Q: What does DFT-PBEsol give for CoCu (P-6m2)?
A: The calculated band gap is 0.00 eV.

Task: estimate the DFT-r2SCAN result for HfScB4 (Immm) (remark: doubtful: it includes the strain energy of another functional's geometry).
Answer: energy of mixing from HfB2 and ScB2 in the P6/mmm structure -15.36 meV/atom

Task: estimate the DFT (LDA) result for a (100)-oriented HfNiGeSi surface (Pmn21) (3.9-Å-thick slab) (remark: doubtful: it includes the strain energy of another functional's geometry).
Answer: surface energy 1.62 J/m²

Q: What does DFT-PBEsol give for zincblende cadmium sulfide?
A: The shear modulus (Hill average) is 17.34 GPa, the Young's modulus (Hill average) is 47.59 GPa, the elastic constant C11 is 74.40 GPa, the elastic constant C12 is 55.60 GPa, the elastic constant C44 is 26.11 GPa and the Poisson's ratio (Hill average) is 0.372.
Measurements on CdS (P63mc) find a Poisson's ratio of 0.364 (isotropic average of measured elastic constants). Measurements on CdS (hexagonal, P63mc) find a shear modulus of 15 GPa (polycrystal, 293 K) and a Young's modulus of 42 GPa (polycrystal, 293 K).

Task: estimate the DFT-PBE result for GaAl2P3 (I-4m2).
Answer: volume 20.9 Å³ per atom

Q: What does DFT-PBE give for a (10-10) film of NaHg2 (about 14 Å thick, with Ag for the outermost Hg) (remark: doubtful)?
A: The density of states within about 0.2 eV of the Fermi level is 0.388 states/eV per atom.

Q: What does DFT-PBE give for ZrNb2C3 (Immm)?
A: The mean distance from Nb to its 6 nearest neighbours is 2.266 Å.

Task: estimate the WC result for the (100) surface of GeAs (I4mm) (5.6 Å film).
Answer: work function 4.80 eV

Q: What does DFT (LDA) give for a sheet of TiSn2Se6 (C2/m) (2 monolayers)?
A: The density of states within about 0.2 eV of the Fermi level is 0.283 states/eV per atom.

Task: estimate the RPBE result for a (10-11)-oriented rhombohedral bismuth surface (15.1-Å-thick slab) (remark: doubtful).
Answer: density of states within about 0.2 eV of the Fermi level 0.208 states/eV per atom

Task: estimate the HSE06@PBE result for a (11-20) film of BiSb (about 9 Å thick).
Answer: ionization potential 4.58 eV

Task: estimate the DFT-r2SCAN result for SnC7 (P-43m).
Answer: lattice constant a 4.016 Å

Q: What does PBE+D3(BJ) give for a sheet of SbVSe4 (P2/m) (2 layers) (remark: doubtful: the cells may differ in a second way, such as a distortion that only some of them made, so their differences needn't come from the stated change)?
A: The mean distance to the nearest neighbour is 2.515 Å, the height between the outermost atoms is 8.819 Å and the mean spacing of the layers is 5.688 Å.

Task: estimate the r2SCAN+rVV10 result for a (11-20)-oriented MgZn3O4 surface (P3m1) (8.2-Å-thick slab).
Answer: electron affinity 3.86 eV

Q: What does DFT (LDA) give for AgAuRe2O8 (I-4) (remark: doubtful)?
A: The hole mass (harmonic mean over directions) is 1.976 m_e.

Q: What does DFT-PBE give for elpasolite K2LiAlF6 (Fm-3m)?
A: The bulk modulus is 48 GPa.

Q: What does DFT-PBEsol give for WC (tungsten carbide) (Cmcm)?
A: The energy of formation is 0.32 eV per atom.
As measured, WC (P-6m2) has a formation enthalpy of -38 kJ/mol (298 K).

Task: estimate the vdW-DF2 result for a (11-20)-oriented ZnGeCSe surface (R3m) (3.5-Å-thick slab).
Answer: ionization potential 5.31 eV

Task: estimate the DFT-PBEsol result for a (100) film of TiNiSi2 (about 8 Å thick (on the ordered crystal's own axes), with Ta for the outermost Ti).
Answer: density of states within about 0.2 eV of the Fermi level 0.508 states/eV per atom

Q: What does r2SCAN+rVV10 give for a sheet of HfZr3Se8 (P-3m1) (layer count 1)?
A: The electron affinity is 5.18 eV.

Q: What does PET-OMat-S+D3(BJ) (machine-learned potential) give for In2ScGaAl2N6 (Cm)?
A: The volume is 12.9 Å³ per atom.

Task: estimate the DFT-PBEsol result for a P_S center (site 3 of 5) in a sheet of HfSn2S5Se (dopant: P, 6.67%) (remark: doubtful).
Answer: work function 6.23 eV

Task: estimate the DFT-PBE result for a sheet of HfZrS2Se2.
Answer: ionization potential 5.87 eV

Q: What does DFT-PBEsol give for an Ag_In center in Ni3Sn-type Ti3In (substitution level 1/6)?
A: The lattice constant a is 5.805 Å, the lattice constant c is 4.741 Å, the mean distance from the doped site to its 12 nearest neighbours is 2.898 Å and the change in volume per atom is -0.815 %.